At the DFT (PBEsol) level, Mg2Pt (space group Fm-3m, cubic) (remark: without LO-TO splitting) shows a highest zone-center phonon of 279 cm-1.
According to DFT (r2SCAN), Al2NaKTe4 (space group I422, tetragonal) (remark: without LO-TO splitting) has a highest zone-center phonon of 343 cm-1.
According to DFT (PBEsol), Al2GaP3 (space group Imm2, orthorhombic) (remark: without LO-TO splitting) has a highest zone-center phonon of 440 cm-1.
According to PET-OMat-S+D3(BJ) (machine-learned potential), wurtzite CdSe (+1% axial strain along [0001] at fixed cross-section) (remark: without LO-TO splitting) has a highest zone-center phonon of 182 cm-1.
According to DFT (PBEsol), Ga3NP2 (space group P3m1, trigonal) (remark: without LO-TO splitting) has a highest zone-center phonon of 570 cm-1.
At the DFT (PBEsol) level, MgHgZn2 (space group Fm-3m) (on the lattice of MgAuZn2) (remark: without LO-TO splitting) shows a highest zone-center phonon of 252 cm-1.
At the DFT (PBEsol) level, LuInSi2O7 (space group C2) (remark: without LO-TO splitting) shows a highest zone-center phonon of 1084 cm-1.
At the DFT (LDA) level, InAg3 (space group P-3m1, trigonal) ((0001)-plane biaxial strain: +2.4%) (remark: without LO-TO splitting) shows a highest zone-center phonon of 193 cm-1.
At the DFT (PBE) level, a sheet of HfZrSe4 (remark: without LO-TO splitting) shows a highest zone-center phonon of 239 cm-1.
At the Stillinger-Weber (force field) level, Hg2ZnSTe2 (space group P3m1) (remark: without LO-TO splitting) shows a highest zone-center phonon of 394 cm-1.
At the DFT (PBEsol) level, GeO2 (space group Fddd, orthorhombic) (remark: without LO-TO splitting) shows a highest zone-center phonon of 1072 cm-1. In experiments on GeO2 (rutile, P42/mnm), the highest zone-centre phonon is 870 cm⁻¹ (single crystal, B2g, Raman).
According to DFT (PBEsol), rutile-type SiO2 ([110]–[001] shear strain: +2.25%) (remark: doubtful: differences from other cells or methods may come from unequal k-meshes, smearings or other settings; without LO-TO splitting) has a highest zone-center phonon of 926 cm-1. When unstrained SiO2 (rutile (stishovite), P42/mnm) is measured, the highest zone-centre phonon is 967 cm⁻¹ (Raman scattering).
At the MACE-MPA-0 (machine-learned potential) level, AlTiBi2O6 (space group P4/mmm, tetragonal) (remark: without LO-TO splitting) shows a highest zone-center phonon of 615 cm-1.
According to MEAM (force field), hcp Cu ((0001)-plane biaxial strain: -1.6%) (remark: without LO-TO splitting) has a highest zone-center phonon of 221 cm-1.
According to DFT (PBEsol), hexagonal ZnSe ((0001)-plane biaxial strain: -0.75%) (remark: without LO-TO splitting) has a highest zone-center phonon of 215 cm-1. Experimentally, unstrained ZnSe (zinc blende, F-43m) has a highest zone-centre phonon of 205 cm⁻¹ (powder, 300 K, Raman scattering).
According to optB88-vdW, TaSi (space group P6_3/mmc, hexagonal) (pressurized to 4.5 GPa) (remark: without LO-TO splitting) has a highest zone-center phonon of 462 cm-1.
At the DFT (PBE) level, MgIr2O4 (space group Fd-3m) (remark: without LO-TO splitting) shows a highest zone-center phonon of 555 cm-1.
According to PET-MAD-S 1.6 (machine-learned potential), ZnTi (space group Pm-3m, cubic) (pressurized to 9 GPa) (remark: without LO-TO splitting) has a highest zone-center phonon of 255 cm-1.
According to r2SCAN+rVV10, 1T-NbSe2 ((0001)-plane biaxial strain: -1.5%) (remark: without LO-TO splitting) has a highest zone-center phonon of 317 cm-1.
At the DFT (PBEsol) level, NbAs (space group I4_1md, tetragonal) (+3% axial strain along [100] at fixed cross-section) (remark: without LO-TO splitting) shows a highest zone-center phonon of 256 cm-1. Measurements on NbAs (I41md) find a highest zone-centre phonon of 268 cm⁻¹ (at room temperature, by Raman spectroscopy, on a single crystal).
According to PET-MAD-S 1.6 (machine-learned potential), CsLiCrO4 (space group F-43m) (+3% biaxial strain in the (111) plane, other dimensions held) (remark: without LO-TO splitting) has a highest zone-center phonon of 904 cm-1.
According to MACE-MPA-0 (machine-learned potential), WFe3Sb4 (space group P2/m, monoclinic) (remark: without LO-TO splitting) has a highest zone-center phonon of 216 cm-1.
According to DFT (r2SCAN), In2PAs (space group P-4m2, tetragonal) (remark: without LO-TO splitting) has a highest zone-center phonon of 318 cm-1.
According to DFT (r2SCAN), tetragonal CsO2 (space group I4/mmm, tetragonal) ((001)-plane biaxial strain: -1%) (remark: without LO-TO splitting) has a highest zone-center phonon of 1207 cm-1. As measured, unstrained CsO2 (I4/mmm) has a highest zone-centre phonon of 1137 cm⁻¹ (300 K, Raman).
At the GFN1-xTB (tight binding) level, Al4SbAs3 (space group P3m1, trigonal) (remark: without LO-TO splitting) shows a highest zone-center phonon of 404 cm-1.
At the DFT (PBE) level, hexagonal CsMgCl3 (space group P63/mmc) (-4.5% biaxial strain in the (0001) plane) (remark: without LO-TO splitting) shows a highest zone-center phonon of 367 cm-1.
According to PBE+D3(BJ), HfSSe (space group C2/m, monoclinic) ([010]–[001] shear strain: +1.5%) (remark: without LO-TO splitting) has a highest zone-center phonon of 309 cm-1.
According to PET-OMAD-S (machine-learned potential), Nb3Mg (space group Pm-3n, cubic) (remark: without LO-TO splitting) has a highest zone-center phonon of 300 cm-1.
According to DFT (PBEsol), MoWSi4 (space group P2, monoclinic) (remark: without LO-TO splitting) has a highest zone-center phonon of 451 cm-1.
At the optB88-vdW level, Al3Sb2Bi (space group I-4m2, tetragonal) (remark: without LO-TO splitting) shows a highest zone-center phonon of 319 cm-1.
At the PET-MAD-S 1.6 (machine-learned potential) level, HgMgS2 (space group R3m, rhombohedral) (uniaxially strained by -0.8% along [11-20]) (remark: without LO-TO splitting) shows a highest zone-center phonon of 333 cm-1.
According to SevenNet-l3i5 (machine-learned potential), In2GaAlS6 (space group R3) (remark: without LO-TO splitting) has a highest zone-center phonon of 340 cm-1.